Computed values

rhombohedral ordered CdS0.6Se0.2Te0.2 (space group R3m, #160) by CHGNet 0.3.0 (machine-learned potential) (remark: doubtful: this method may have relaxed the cell to another structure than the given one) => V/N 27 Å3/atom
monoclinic Cs2KInH4 (space group Cm, #8) by PBEsol => average electron effective mass 0.62 m_e
Y2RePt3Si4 (space group P-4m2) by r²SCAN => lattice parameter along the a axis 4.169 angstrom, unit cell dimension c 9.836 angstrom, D_calc 10.31 g/cm^3, ⟨dNN⟩ 2.576 angstrom, minimum distance from Re to its nearest neighbors 2.436 angstrom, longest Re–neighbour distance in the first coordination sphere 2.436 angstrom
monoclinic In8Sn3 (space group C2/m, #12) by mBEEF (remark: doubtful: it includes the strain energy of another functional's geometry) => ΔEf 0.0 eV/atom
tetragonal ZrGe2 (space group P4/nmm, #129) by OFR2 => V/N 19 Å3/atom [lab value: ZrGe2 (Cmcm): volume = 17.78 Å³/atom (diffraction)]
CeNiAlSi3 (space group Cmcm) by MACE-MPA-0 (machine-learned potential) => ΔEf -0.5 eV/atom
tetragonal Ti4Mo3 (space group I4/mmm, #139) by N12 => V/N 16 Å3/atom
monoclinic ordered Cd0.25Hg0.25Zn0.5Te (space group Pm, #6), -2.4% biaxial strain in the (001) plane by TASK => calculated energy band gap 1.4 eV
bcc Fe (space group Im-3m), spins parallel by AM05 => V/N 11 Å3/atom [lab value: Fe (Im-3m): volume = 11.73 Å³/atom (diffraction)]
tetragonal MnFeAu4Ga2 (space group P4/mmm, #123) by HSE06 (remark: doubtful: it includes the strain energy of another functional's geometry) => ΔEf -0.2 eV/atom
tetragonal MnIr4Ge6 (space group I-42m, #121), on the lattice of MnCo4Ge6 by PBEsol => C13 300.9 GPa, C33 464.7 GPa, C44 90.60 GPa, largest single-site spin moment (m_max) 3.810 μ_B, Poisson's ratio (Voigt–Reuss–Hill average) 0.400, isotropic aggregate VP 5.970 km/s
tetragonal CePt2P2 (space group I4/mmm, #139) by PBEsol => V/N 17 Å3/atom